SrCaMgTeO₆ (Cm, No. 8) | r²SCAN | volume per atom: 12.1 Å³/atom
Sr2RuAlO6 (Fm-3m), +0.5% biaxial strain in the (001) plane | r²SCAN (remark: not the ground state; without LO-TO splitting) | highest phonon wavenumber at q = 0 (without LO–TO splitting): 814 cm-1
PdSnIn₂ (Cmmm, No. 65) | LDA (remark: doubtful: it relaxed to a cell whose proportions differ from the given one's by over 8%) | wavenumber of the lowest-lying optical phonon at the Brillouin zone centre (negative if imaginary): -31.51 cm-1
BaAgI2Br (C2) | r2SCAN+D3(BJ) | wavenumber of the lowest-lying optical phonon at the Brillouin zone centre (negative if imaginary): 11.66 cm-1 | mean electronic dielectric constant ε∞: 3.928 | polarization-averaged long-wavelength refractive index: 1.982
ScAl5N6 (P3m1), +1.5% biaxial strain in the (0001) plane | r²SCAN | elastic strain energy: 5.888 meV/atom | average in-plane stress (tensile positive): 5.753 GPa
ordered Ge₀.₂₅Si₀.₇₅C (P4̄m2, No. 115), -1.5% uniaxial strain along [001] | PBEsol | elastic strain energy: 2.220 meV/atom | uniaxial stress (tension positive): -4.362 GPa
SnSi₄Ge₂C (Cm, No. 8) | PBEsol | volume per atom: 19.0 Å³/atom
Cu₃AsTe₄ (P4̄3m, No. 215), at 0.5 GPa | PBEsol (remark: without LO-TO splitting) | highest phonon wavenumber at q = 0 (without LO–TO splitting): 200 cm-1
scheelite-type YVO₄ (I4₁/a, No. 88), -2% uniaxial strain along [001] | PBE0 | calculated energy band gap: 5.13 eV; vs experiment: YVO4 (I41/amd): optical gap 3.78 eV (at an unstated temperature, by optical absorption, on a single crystal)
ordered ZnTe₀.₅Se₀.₅ (Cm, No. 8) | PBEsol | calculated minimum direct band gap: 1.000 eV; vs experiment: ZnTe0.5Se0.5 (alloy, F-43m): band gap 2.3 eV
In4NPAs2 (P3m1), +3% biaxial strain in the (10-10) plane | SevenNet-0 (machine-learned potential) | wavenumber of the lowest-lying optical phonon at the Brillouin zone centre (negative if imaginary): 24.91 cm-1
Hf4IrAg (P4/mmm) | HSEsol | calculated energy band gap: 0.00 eV
LaIr₂Ga₂ (I4/mmm, No. 139) | vdW-DF | wavenumber of the lowest-lying optical phonon at the Brillouin zone centre (negative if imaginary): 84.11 cm-1
Fe₅Ga (Cmmm, No. 65), +1.6% biaxial strain in the (001) plane, other dimensions held | MS-PBEl | density of states within about 0.2 eV of the Fermi energy: 0.587 states/eV per atom | degree of spin polarisation around EF: -22.85 % | maximum local spin moment: 2.651 Bohr magnetons
CNH₆F (R3m, No. 160), +1.5% biaxial strain in the (0001) plane | HSE06+D3 | volume per atom: 8.3 Å³/atom
TaNbPdNi (P4mm, No. 99) | OFR2 | density of states within about 0.2 eV of the Fermi energy: 0.624 states/eV per atom | average Fermi velocity: 3.806 10⁵ m/s
Mn₂OSe (Fdd2, No. 43) | BEEF-vdW | calculated minimum direct band gap: 1.387 eV
InGa3AsSb3 (Cm), at 1.5 GPa | HSE06 | calculated energy band gap: 0.00 eV
MgZrTeO₆ (P312, No. 149), +1% biaxial strain in the (11-20) plane | PBEsol | wavenumber of the lowest-lying optical phonon at the Brillouin zone centre (negative if imaginary): 49.18 cm-1
YAgS₂ (P2/m, No. 10) | r²SCAN | static k value: 15.5
SrAgGa2Sn (Imm2) | LDA | density of states within about 0.2 eV of the Fermi energy: 0.310 states/eV per atom
Mg₂LaTaSe₆ (R3̄, No. 148) | PET-OMat-S (machine-learned potential) (remark: without LO-TO splitting) | highest phonon wavenumber at q = 0 (without LO–TO splitting): 232 cm-1
Ag₅InGe (P4/mmm, No. 123) | PBEsol | bulk modulus: 97 GPa
ordered CoGa₀.₅Al₀.₅ (Fm3̄m, No. 225) | PBEsol+DMFT | largest paramagnetic-state d-shell local moment at long times: 0.173 Bohr magnetons | largest instantaneous d-shell magnetic moment: 1.342 Bohr magnetons | effective mass enhancement: 1.438